First-principles data

ZnAgHf in No. 129 by OFR2 => DOS near EF (about ±0.2 eV) 0.496 states/eV per atom
scheelite-type LuVO4 in I41/a by HSE03 => computed VBM–CBM gap 3.8 eV; vs measured: LuVO4 (I41/amd): band gap = 3.76 eV (optical absorption)
MgCaSe2 in No. 123, -0.5% biaxial strain in the (100) plane by optB88-vdW => average volume per atom 24 Å3/atom
GaSc3LaN5 in No. 160 by r2SCAN meta-GGA (remark: without LO-TO splitting) => ω_max(Γ) 629 1/cm
CsCl-type HfCo by HSE12 => average volume per atom 17 Å3/atom; vs measured: volume = 15.84 Å³/atom (diffraction)
WVO2 in No. 166 by RPA@r2SCAN (remark: doubtful: it includes the strain energy of another functional's geometry) => formation enthalpy -1.5 eV/atom
RuKO3 in No. 11 by DFT-LDA (remark: doubtful: it includes the strain energy of another functional's geometry) => formation enthalpy -1.5 eV/atom
CuNb4 in No. 12 by DFT (PBEsol) => lowest Γ-point phonon frequency excluding acoustic modes (imaginary reported as negative) 82.59 1/cm
PdV5 in No. 65, -2.25% uniaxial strain along [001] by DFT (PBEsol) => average volume per atom 13 Å3/atom
Na4OI2 in I4/mmm by PET-OMAD-S (machine-learned potential) => average volume per atom 24 Å3/atom; vs measured: volume = 24.67 Å³/atom (diffraction)
La2TiNbGe2 in P-4m2 by r2SCAN meta-GGA => average volume per atom 24 Å3/atom
CdHgZn2S4 in P-42m by DFT (PBEsol) => C13 60.40 GPa, C33 91.54 GPa, C44 33.71 GPa, Poisson's ratio from the Hill-averaged bulk and shear moduli 0.345, longitudinal wave velocity of the polycrystalline aggregate 4.318 km/s, transverse acoustic velocity vT in polycrystalline form 2.098 km/s
BiCdBaH in No. 156, on the lattice of BaMgBiH by HSE06 hybrid DFT => computed smallest valence-to-conduction band gap at the same k-point 0.951 eV
Ca3S2Se in P-3m1, -3.6% biaxial strain in the (10-10) plane by DFT (PBEsol) => average volume per atom 22 Å3/atom
ZrSi2O6 in C2/m by r2SCAN meta-GGA => formation enthalpy -3.1 eV/atom
MnSrAs in No. 129 by rVV10 (remark: not the ground state) => C13 26.05 GPa, C33 36.02 GPa, C44 19.35 GPa, largest local spin magnetic moment μ_spin 2.023 μB, Poisson's ratio from the Hill-averaged bulk and shear moduli 0.242, longitudinal wave velocity of the polycrystalline aggregate 3.781 km/s
Cu2MgS2 in No. 166 by r2SCAN meta-GGA => average volume per atom 16 Å3/atom
Ga4SiGeTe2 in I-4 by DFT-LDA (remark: doubtful) => me* 0.14 m0
orthorhombic chromium monoboride by HSE06 hybrid DFT => lowest Γ-point phonon frequency excluding acoustic modes (imaginary reported as negative) 278.8 1/cm
Cs2Na2SeTe in P4mm by r2SCAN meta-GGA => average κL at 300 K 0.861 W m⁻¹ K⁻¹, phonon thermal conductivity perpendicular to the c-axis at 300 K 1.013 W m⁻¹ K⁻¹, c-axis phonon thermal conductivity κph at T = 300 K 0.557 W m⁻¹ K⁻¹, average lattice thermal conductivity of the isotopically pure crystal at 300 K 0.862 W m⁻¹ K⁻¹
FeCaSrBaO5 in No. 44 by PET-OMat-S (machine-learned potential) => lowest Γ-point phonon frequency excluding acoustic modes (imaginary reported as negative) 71.20 1/cm
Rb2NaRhF6 in Fm-3m, on the lattice of K2NaRhF6 by HSE06@PBE => computed smallest valence-to-conduction band gap at the same k-point 4.443 eV
ordered LuTe0.5S0.5 in No. 160 by r2SCAN+SOC => computed VBM–CBM gap 0.0 eV
ruthenium metal (Ru), +2% uniaxial strain along [1-100] by HSE06 hybrid DFT => lowest Γ-point phonon frequency excluding acoustic modes (imaginary reported as negative) 210.7 1/cm
SnHgAg2S4 in No. 121, +0.5% uniaxial strain along [001] by r2SCAN meta-GGA => computed smallest valence-to-conduction band gap at the same k-point 0.305 eV; vs measured: unstrained SnHgAg2S4 (wurtzite-stannite, Pmn21): band gap = 1.32 eV
Cs3CuF6 in P-1 by HSE06 hybrid DFT => maximum distance from Cs to its first-shell neighbors 3.361 Å
stannite ZnCu2SiTe4 in No. 121, -0.75% uniaxial strain along [110] by r2SCAN meta-GGA (remark: without LO-TO splitting) => ω_max(Γ) 349 1/cm
orthorhombic IrV, -2.4% uniaxial strain along [010] by DFT (PBEsol) => DOS near EF (about ±0.2 eV) 0.688 states/eV per atom, mean Fermi speed 2.896 10⁵ m/s, energy relative to the unstrained structure 6.974 meV per atom, stress along the uniaxial loading direction (positive for tension) -6.883 GPa
PtRhIrTi in No. 47, -3% uniaxial strain along [100] by DFT (PBEsol) (remark: without LO-TO splitting) => ω_max(Γ) 230 1/cm
AlIrZr in No. 194 by rev-vdW-DF2 => DOS near EF (about ±0.2 eV) 0.446 states/eV per atom
Al2Pt2LaMg in No. 164 by DFT (PBEsol) => computed VBM–CBM gap 0.0 eV
copper gallium disulfide (CuGaS2) in No. 9 by DFT (PBEsol) (remark: doubtful: it relaxed to a cell whose proportions differ from the given one's by over 8%) => formation enthalpy -0.6 eV/atom